First-principles data

We ran DFT-r2SCAN on VLi8O6 [R-3, No. 148] and found that its total magnetic moment per atom is 0.07 μ_B/atom.
We ran GW (G₀W₀@LDA) on cubic perovskite barium titanium oxide ((001)-plane biaxial strain: +1.5%) and found that its computed direct gap Eg,dir is 3.172 eV. Experiment gives unstrained BaTiO3 (Pm-3m) a band gap of 3.41 eV (thermal gap from high-temperature equilibrium conductivity (above 600 C), conductivity minimum vs PO2).
We ran PET-OMat-S (machine-learned potential) on MoCrB4 [P-6m2, No. 187] and found that its minimum optical phonon frequency ω_min at the Γ point (imaginary modes negative) is 134.9 cm-1.
When CuSn2CdO4 [P4mm, No. 99] is calculated with rev-vdW-DF2, the V/N is 16.3 Å3/atom.
We ran PET-MAD-S 1.6 (machine-learned potential) on half-Heusler CuMgSb ((001)-plane biaxial strain: -1.5%) and found that its minimum optical phonon frequency ω_min at the Γ point (imaginary modes negative) is 164.7 cm-1.
When Mo2SSeTe2 [P3m1, No. 156] ((0001)-plane biaxial strain: -0.75%) is calculated with PBE+D3(BJ), the V/N is 20.7 Å3/atom.
We ran rVV10 on SnSiTe [P4/nmm, No. 129] (+2.4% biaxial strain in (001), no Poisson relaxation) and found that its N(E) within ~0.2 eV of EF is 0.503 states/eV per atom and its mean in-plane stress (negative in compression) is 2.429 GPa.
When CrWO6 [P4/mmm, No. 123] (at the lattice parameters of WMoO6) is calculated with DFT-PBEsol, the N(E) within ~0.2 eV of EF is 0.434 states/eV per atom, the spin polarisation in the vicinity of the Fermi level is -30.07 % and the largest single-site spin moment (m_max) is 0.188 μB.
We ran GW (G₀W₀@PBEsol) on GeSiN2O [Cm, No. 8] ((001)-plane biaxial strain: -1.2%) and found that its computed direct gap Eg,dir is 6.279 eV.
When B20 CoSi [P213] (+3% shear strain between [001] and [110]) is calculated with GFN1-xTB (tight binding), the minimum optical phonon frequency ω_min at the Γ point (imaginary modes negative) is 163.4 cm-1.
When YScInN3 [P3m1] is calculated with DFT-PBEsol, the V/N is 12.6 Å3/atom.
When ZrHfGe2O8 [I-4, No. 82] (-3% biaxial strain in (001), no Poisson relaxation) is calculated with DFT-PBEsol, the CBM effective mass is 0.85 mₑ.
We ran optB88-vdW on Cs4V2S5 [Cm] and found that its total magnetic moment per atom is 0.36 μ_B/atom.
We ran DFT-PBE on Ta3SbO10 [Pm, No. 6] and found that its average of the 6 shortest interatomic distances from the Sb site is 2.002 angstrom.
We ran SevenNet-l3i5 (machine-learned potential) on silver tetrafluoroaurate (AgAuF4) [I4/mcm, No. 140] and found that its E_f is -1.16 eV/atom.
When SnAgN [P63mc, No. 186] is calculated with DFT-r2SCAN, the computed bandgap is 0.00 eV.
We ran DFT-PBEsol on SnRuBa2O6 [P4/mmm, No. 123] ((001)-plane biaxial strain: -1%) and found that its strain along the (001) plane normal is 0.642 %.
When a two-dimensional crystal of germanium(II) sulfide (GeS) is calculated with DFT (LDA), the computed bandgap is 1.24 eV.
We ran HSE06@PBE on GaB5N3P3 [P-6m2, No. 187] and found that its computed direct gap Eg,dir is 0.983 eV.
When HfGeZr2O8 [P1, No. 1] is calculated with DFT-PBE, the computed direct gap Eg,dir is 4.030 eV.
When a two-dimensional crystal of Cr2S2Se is calculated with DFT-PBE, the electron work function is 5.14 eV.
We ran DFT-r2SCAN on cubic GaV4S8 and found that its cell length a is 9.704 angstrom, its ρ_calc is 3.852 g cm⁻³ and its mean distance to the closest neighbouring atom is 2.291 angstrom. As measured, it has a = 9.661 Å (300 K, X-ray powder diffraction).
When PtRu [P4/mmm, No. 123] ((001)-plane biaxial strain: +0.8%) is calculated with DFT-PBEsol, the minimum optical phonon frequency ω_min at the Γ point (imaginary modes negative) is 163.5 cm-1.
When In3Na5O4 [P2] is calculated with DFT-r2SCAN, the average of the 2 shortest interatomic distances from the Na site is 2.244 angstrom.